Computed values

Calculations on K2MgSnTe4 (potassium magnesium tin telluride) (space group I-42m, No. 121) with HSE06 (remark: without LO-TO splitting) yield a highest phonon wavenumber at q = 0 (without LO–TO splitting) of 252 cm⁻¹.
With PET-OMat-S (machine-learned potential), we obtain for the La-Zn-Cu compound La2ZnCu3 (space group Pmm2, No. 25) (remark: without LO-TO splitting) a highest phonon wavenumber at q = 0 (without LO–TO splitting) of 181 cm⁻¹.
With N12, we obtain for NbAsP (space group C2/m, No. 12) (shear strain of +2.4% between the [001] and [010] directions) (remark: without LO-TO splitting) a highest phonon wavenumber at q = 0 (without LO–TO splitting) of 399 cm⁻¹.
Calculations on MgYPdRh (space group F-43m) with r2SCAN (remark: without LO-TO splitting) yield a highest phonon wavenumber at q = 0 (without LO–TO splitting) of 249 cm⁻¹.
With PBEsol, we obtain for FrScSe2 (francium scandium selenide) (space group P63/mmc, No. 194) (remark: without LO-TO splitting) a highest phonon wavenumber at q = 0 (without LO–TO splitting) of 279 cm⁻¹.
Calculations on KVCl6 (space group R-3) with PET-OMAD-S (machine-learned potential) (remark: without LO-TO splitting) yield a highest phonon wavenumber at q = 0 (without LO–TO splitting) of 344 cm⁻¹.
With PET-MAD-S 1.6 (machine-learned potential), we obtain for MgGePAs (space group I212121, No. 24) (remark: without LO-TO splitting) a highest phonon wavenumber at q = 0 (without LO–TO splitting) of 358 cm⁻¹.
Calculations on ZnAu2GeTe4 (space group I-42m, No. 121) with PET-MAD-S 1.6 (machine-learned potential) (remark: without LO-TO splitting) yield a highest phonon wavenumber at q = 0 (without LO–TO splitting) of 209 cm⁻¹.
With r2SCAN, we obtain for In5P3AsSb (space group Cm, No. 8) (+2.25% (001) biaxial strain) (remark: without LO-TO splitting) a highest phonon wavenumber at q = 0 (without LO–TO splitting) of 314 cm⁻¹.
Calculations on CuO (space group P42/mmc) with BLYP (remark: without LO-TO splitting) yield a highest phonon wavenumber at q = 0 (without LO–TO splitting) of 507 cm⁻¹. Experiment gives CuO (monoclinic (tenorite), C2/c) a highest zone-centre phonon of 625 cm⁻¹ (powder, 300 K, Raman spectroscopy).
With optB86b-vdW, we obtain for the Zr-Ir-Cu-In compound ZrIrCuIn (space group F-43m, No. 216) (remark: without LO-TO splitting) a highest phonon wavenumber at q = 0 (without LO–TO splitting) of 186 cm⁻¹.
With PBEsol, we obtain for CdZn7Se2Te6 (space group Pmm2) (+0.8% biaxial strain in the (010) plane) (remark: without LO-TO splitting) a highest phonon wavenumber at q = 0 (without LO–TO splitting) of 203 cm⁻¹.